1. ReO3-type AlF3: HSE06 hybrid DFT calculated band gap Eg 10.1 eV; vs experiment: AlF3 (R-3c): band gap = 11.0 eV (approximate value)
2. YGa2 (space group P6/mmm), (11-20) surface: r²SCAN+rVV10 E_surf 1.6 J m⁻²
3. Fe9Co7 (space group Pm-3m), (210) surface: RPBE E_surf 2.4 J m⁻²
4. C40 CrSi2: r²SCANh calculated band gap Eg 1.2 eV; vs experiment: band gap = 0.4 eV (hexagonal C40, quoted from earlier experiments)
5. melilite-type Eu2MnSi2O7: r2SCAN meta-GGA calculated density 5.17 g/cc, decomposition energy ΔEd (compound minus competing phases) -15 meV per atom, cohesive energy Ec 6.07 eV/atom
6. (021) AsN9 surface (space group P21/c, No. 14): r²SCAN+rVV10 E_surf 0.2 J m⁻²
7. AlB2-type ZrB2, Cu in dilute solid solution: r2SCAN meta-GGA Cu solution energy E_sol 0.87 eV, heat of solution of copper at its solubility limit 1.14 eV, change in crystal volume on incorporating a single copper impurity 9.1 Å3, enthalpy of solution at saturation relative to that from the pure element 0.27 eV
8. Zr2MnFe3 (space group R-3m), (10-17) surface: r2SCAN meta-GGA E_surf 2.4 J m⁻²